r²SCAN+D3(BJ)-ATM gives Y₂SiSe (R3̄m, No. 166) a volume of 24.6 Å³ per atom.

HSE gives AcLaTl2Se2S2 (P2/m) (+1.5% shear strain between [010] and [100]) a calculated smallest direct gap of 2.681 eV.

GGA-PBEsol predicts that δ-NbNi₃ (-0.8% biaxial strain in the (010) plane) has a density of states within about 0.2 eV of the Fermi level of 0.656 states/eV per atom, an energy relative to the unstrained cell of 2.066 meV/atom and a mean in-plane stress, positive in tension of -3.510 GPa.

PET-MAD-S 1.6 (machine-learned potential) gives SiC (Imm2) (at 16 GPa) a volume of 10.4 Å³ per atom. Measurements on SiC (R3m) at ambient pressure find a volume of 10.35 Å³/atom (diffraction).

MACE-MPA-0 (machine-learned potential) gives Hf6Mn3NiIr2 (Immm) a bulk modulus of 162 GPa.

r²SCAN predicts that MoIr₂ (Cmcm, No. 63) has a density of states within about 0.2 eV of the Fermi level of 0.633 states/eV per atom.

HSE gives LaCuO₂ (C2/m, No. 12) a lattice constant a of 6.637 Å, a lattice constant b of 3.832 Å, a lattice constant c of 6.110 Å, a density of 5.377 g/cm³, a mean distance to the nearest neighbour of 1.972 Å and a mean distance from La to its 6 nearest neighbours of 2.441 Å.

rMS-RPBEl predicts that Heusler NbRu₂Al (+1.6% uniaxial strain along [001], other dimensions held) has a density of states within about 0.2 eV of the Fermi level of 0.050 states/eV per atom, an energy relative to the unstrained cell of 4.527 meV/atom and a uniaxial stress, positive in tension of 6.552 GPa.

r²SCAN predicts that Sc₃Au₂Rh (P4/mmm, No. 123) has a resistivity times mean free path, ρλ (along c) of 12.77 10⁻¹⁶ Ω m².

r²SCAN-L predicts that InPd (P6₃/mmc, No. 194) (on the lattice of InCu) has a density of states within about 0.2 eV of the Fermi level of 0.354 states/eV per atom and a mean Fermi velocity of 9.052 10⁵ m/s.

GGA-PBEsol predicts that anti-ReO3 Cu₃N (-1.5% uniaxial strain along [111]) has a lowest optical phonon at the zone centre (negative if imaginary) of 85.57 cm⁻¹.

Stillinger-Weber (force field) gives ZnTe (P6₄22, No. 181) (+2.25% uniaxial strain along [0001], other dimensions held) (remark: doubtful: it relaxed to a cell whose proportions differ from the given one's by over 8%; without LO-TO splitting) a highest zone-center phonon frequency of 230 cm⁻¹. Experiment gives unstrained ZnTe (zinc blende, F-43m) a highest zone-centre phonon of 177 cm⁻¹ (single crystal, 300 K, off-resonance Raman).

HISS+SOC predicts that Pb₃CdTe₄ (Pmmm, No. 47) has a calculated band gap of 0.00 eV.

GGA-PBEsol gives RbGeH3 (R3m) (on the lattice of CsGeH3) a lowest optical phonon at the zone centre (negative if imaginary) of 42.87 cm⁻¹.

optPBE-vdW gives CeSnO₄ (P4/mmm, No. 123) a volume of 12.7 Å³ per atom.

LDA gives HfZrSn₂O₈ (Immm, No. 71) a mean electronic relative permittivity of 4.534 and a long-wavelength refractive index (mean over directions) of 2.129.

HSEsol gives CdZn₃S₂Se₂ (P3m1, No. 156) a calculated smallest direct gap of 2.264 eV.

HSE gives L12 TiAl₃ (+0.5% uniaxial strain along [110]) a calculated band gap of 0.00 eV. Measurements on unstrained TiAl3 (phase not stated) find a band gap of 0 eV (metallic, no gap).

HSE predicts that LuBiO₃ (R3̄, No. 148) (at 2 GPa) has a calculated band gap of 3.64 eV.

DD-RSH-CAM+SOC predicts that BaYBS₄ (C2/m, No. 12) has a calculated smallest direct gap of 3.076 eV.

GGA-PBEsol predicts that CrHfWN₃ (P3m1, No. 156) (on the lattice of CrTiWN3) has a lowest optical phonon at the zone centre (negative if imaginary) of 129.7 cm⁻¹.

PET-OMat-S (machine-learned potential) gives Cs₄Na₂Li₂TeSe₃ (Fmm2, No. 42) (at 1.5 GPa) a volume of 31.8 Å³ per atom.

optB86b-vdW+U predicts that LaMnSbO6 (P312) (-2% biaxial strain in the (10-10) plane) has a largest spin moment on one atom of 2.988 μB.

r²SCAN gives HfTiMnIr (P4mm, No. 99) a density of 13.01 g/cm³, a mean distance to the nearest neighbour of 2.650 Å, a lattice constant a of 3.103 Å, a lattice constant c of 6.277 Å and a mean distance from the Ir site to its 14 nearest neighbours of 2.908 Å.

EAM (force field) predicts that Ag₄Al₃ (Immm, No. 71) (+2% biaxial strain in the (001) plane, other dimensions held) (remark: doubtful: it relaxed to a cell whose proportions differ from the given one's by over 8%) has a lowest optical phonon at the zone centre (negative if imaginary) of 21.92 cm⁻¹.

r²SCAN gives K₃AlGa₂O₆ (C2/m, No. 12) a volume of 11.8 Å³ per atom.

HSE gives Mg₂ZrS₃O (Cm, No. 8) a calculated band gap of 3.09 eV.

LDA predicts that tetragonal PbTiO₃ (+3% biaxial strain in the (100) plane, other dimensions held) has a calculated band gap of 1.83 eV.

GGA-PBEsol predicts that PdCuGa2 (P4/mmm) has a formation energy of -0.32 eV per atom.

PBEsol+D3(BJ) predicts that Al₃PAs₂ (I4̄m2, No. 119) (at 1 GPa) has a volume of 21.3 Å³ per atom.

GGA-PBEsol gives TiV₂MoO₆ (R3, No. 146) an elastic constant C44 of 126.3 GPa, a largest spin moment on one atom of 1.259 μB, a Poisson's ratio (Hill average) of 0.375, a longitudinal speed of sound in a polycrystal of 7.273 km/s, a transverse speed of sound in a polycrystal of 3.257 km/s and an elastic Debye temperature of 509.5 K.

r²SCAN+rVV10 gives Pd2AgGa (P4/mmm) a density of states within about 0.2 eV of the Fermi level of 0.284 states/eV per atom, a mean Fermi velocity of 8.906 10⁵ m/s, a Drude plasma energy (mean over directions) of 6.761 eV, a Drude plasma energy (in the basal plane) of 6.217 eV, a Drude plasma energy (along c) of 7.733 eV and a resistivity times mean free path, ρλ (mean over directions) of 11.14 10⁻¹⁶ Ω m².